Q: What does DFT (LDA) give for Cu4Al4S4TeSe3 (Pm) (remark: doubtful: it includes the strain energy of another functional's geometry)?
A: The E_f is -0.64 eV/atom.

Task: estimate the PET-OMat-S (machine-learned potential) result for Br2 I1 Na1 (P63/mmc).
Answer: E_f -0.98 eV/atom

Task: estimate the DFT-r2SCAN result for a neutral Ga-on-As antisite (GaAs) (site 2 of 2) in As3 Ga4 P1 (P-4m2) (32-atom simulation cell).
Answer: average outward displacement of the defect's nearest neighbors 0.017 Å and largest host-atom relaxation distance 0.054 Å

Task: estimate the DFT-r2SCAN result for a neutral vacant Sn site (VSn) (site 2 of 6) in Ge1 Si7 Sn6 (Imm2) (28-site supercell, all Δμ = 0 relative to the elemental phases) (remark: doubtful: a reported test of magnetic order or of stability may not show what is said of it).
Answer: formation enthalpy 2.10 eV

Task: estimate the DFT-PBEsol result for a neutral N vacancy (next to 2 Mo and 4 Zr) in Zr3MoC2N2 (P1) (32-atom cell).
Answer: density of electronic states g(E) within roughly 0.4 eV on either side of the Fermi level 0.356 states/eV per atom

Q: What does DFT-r2SCAN give for a neutral Al-on-Ge antisite (AlGe) in Al4 Ge2 Rh1 Y1 (R-3m) (32-site supercell, all Δμ = 0 relative to the elemental phases)?
A: The formation enthalpy is 1.49 eV.

Q: What does DFT-PBEsol give for strontium tellurate(010) surface (P2/c) (12.1 Å thick layer)?
A: The theoretical minimum direct band gap is 1.886 eV.

Task: estimate the DFT (LDA) result for Mg1 Pd1 Si2 Sr1(100) surface (I-4m2) (6.3 Å thick layer) (remark: doubtful: it includes the strain energy of another functional's geometry).
Answer: surface formation energy 1.33 J/m²

Q: What does MACE-MPA-0 (machine-learned potential) give for Al2 Cu1 Ru1 (Fm-3m)?
A: The lowest optical phonon frequency at Γ (imaginary shown as negative) is 149.1 cm⁻¹.

Q: What does BEEF-vdW give for Tl2CdTiO4 (I-4)?
A: The median optical transition energy is 5.633 eV.

Q: What does DFT-PBEsol give for a neutral O interstitial defect (O_i) in Co2 Fe2 Ni3 Pt1 (Pmm2) (32-atom simulation cell)?
A: The density of electronic states g(E) within roughly 0.4 eV on either side of the Fermi level is 0.885 states/eV per atom, the spin polarization near the Fermi level is -40.64 %, the net spin magnetisation per cell is 44.55 Bohr magnetons and the maximum site-projected spin moment is 2.872 Bohr magnetons.

Task: estimate the DFT-HSE06 result for a neutral vacant Zn site (VZn) in Ir1 Ni2 Sc4 Zn1 (R-3m) (32-site supercell, all Δμ = 0 relative to the elemental phases) (remark: doubtful: it includes the strain energy of another functional's geometry).
Answer: formation enthalpy 0.79 eV

Task: estimate the DFT-r2SCAN result for Ni on the Cr site (NiCr) in Cr1 Hf1 N1 (P4/nmm) (1 in every 8 substituted) (remark: doubtful: the cells may be in different spin or electronic states, so their differences needn't come from the stated change).
Answer: density of electronic states g(E) within roughly 0.4 eV on either side of the Fermi level 0.401 states/eV per atom and net spin magnetisation per cell 2.463 Bohr magnetons

Q: What does DFT (LDA) give for Al6 Cu1 Ni3 Pt2 (Cm)?
A: The density of electronic states g(E) within roughly 0.4 eV on either side of the Fermi level is 0.310 states/eV per atom.

Q: What does DFT-r2SCAN give for Fe on the Ni site (FeNi) in Cu1 Ir1 Ni2 Sc4 (R-3m) (12.5% Fe doping)?
A: The density of electronic states g(E) within roughly 0.4 eV on either side of the Fermi level is 0.562 states/eV per atom.

Task: estimate the r²SCAN+SOC result for Hf substituting for Nb (site 2 of 2) in TaNb5Ir2 (P-4m2) (1 in 20).
Answer: density of electronic states g(E) within roughly 0.4 eV on either side of the Fermi level 0.620 states/eV per atom

Task: estimate the SevenNet-l3i5 (machine-learned potential) result for Cu on the Ga site (CuGa) in cubic gallium monophosphide (1 in every 27 substituted).
Answer: substitution energy E_sub 1.19 eV

Task: estimate the PBEsol+DMFT result for Ga2 Mn2 Sn1 (P-3m1).
Answer: largest screened d-shell local moment in the paramagnetic phase 2.223 Bohr magnetons and largest instantaneous d-shell magnetic moment 2.766 Bohr magnetons

Task: estimate the DD-r²SCANH result for Ge substituting for Al in AlSBr (C2/m) (1 in 12).
Answer: theoretical E_LUMO − E_HOMO 2.062 eV, net spin magnetisation per cell 1 Bohr magnetons and maximum site-projected spin moment 0.206 Bohr magnetons

Q: What does DFT-r2SCAN give for Pb on the Ti site (PbTi) in O5 Ti4 (I4/m) (1 in every 16 substituted)?
A: The substitution energy E_sub is 6.39 eV.

Q: What does AM05 give for Au2 Pd1 Sb2 Sn2(110) surface (C2/m) (3.9 Å thick layer) (remark: doubtful: it includes the strain energy of another functional's geometry)?
A: The surface formation energy is 0.73 J/m².

Task: estimate the BLYP result for a neutral vacant Ge site (VGe) in Ge1 Mn3 (I4/mmm) (Mn-rich limit, 32-atom supercell) (remark: doubtful: it includes the strain energy of another functional's geometry).
Answer: formation enthalpy 1.53 eV

Measurements on NiMn (P4/mmm) find a volume of 11.89 Å³/atom (diffraction).
Q: What does DFT (LDA) give for L10 NiMn (P4/mmm)?
A: The V/N is 11.3 Å3/atom.

Task: estimate the r²SCAN+D3(BJ)-ATM result for a neutral Ti self-interstitial (Ti_i) in Ba2 O6 Ti1 Zr1 (Fm-3m) (30-site supercell, all Δμ = 0 relative to the elemental phases) (remark: doubtful: it includes the strain energy of another functional's geometry).
Answer: formation enthalpy 4.86 eV

Q: What does optB88-vdW give for Na on the Ta site (NaTa) in L12 TaCo3 (1 in every 8 substituted) (remark: doubtful: it includes the strain energy of another functional's geometry)?
A: The substitution energy E_sub is 4.77 eV.

Task: estimate the r²SCAN+D3(BJ)-ATM result for C5 Hf2 Nb1 Ta2 (I4/mmm).
Answer: density of electronic states g(E) within roughly 0.2 eV on either side of the Fermi level 0.283 states/eV per atom

In experiments on Sr2MgSi2O7 (P-421m), the formation enthalpy is -921.74 kcal/mol (298 K).
Q: What does DFT-r2SCAN give for Sr-åkermanite (Sr2MgSi2O7) (P-421m)?
A: The E_f is -3.29 eV/atom.

Task: estimate the DFT-r2SCAN result for Ga2 Ti1 Zr2(100) surface (P4/mbm) (3.5 Å thick layer).
Answer: average nearest-neighbour interatomic distance 2.773 Å, film thickness t from the outermost nuclear positions 2.170 Å and minimum distance between any two atoms 2.741 Å

Task: estimate the MACE-MPA-0 (machine-learned potential) result for B2 Cr1 Mg2 Mn1 Y4 (I4/mmm).
Answer: V/N 21.3 Å3/atom

Q: What does DFT-r2SCAN give for As on the Se site (AsSe) in a sheet of Hg1 Se2 Te1 (1 in every 24 substituted)?
A: The CBM depth below vacuum is 5.40 eV.

Q: What does DFT-HSE06 give for Fe4 Mn1 Ni2 Pt1(010) surface (Cm) (6.8 Å thick layer)?
A: The work function is 3.79 eV.

Task: estimate the DFT-PBEsol result for Co4 Ta1 W1(10-10) surface (P-3m1) (8.1 Å thick layer).
Answer: average nearest-neighbour interatomic distance 2.378 Å, film thickness t from the outermost nuclear positions 6.863 Å and minimum distance between any two atoms 2.198 Å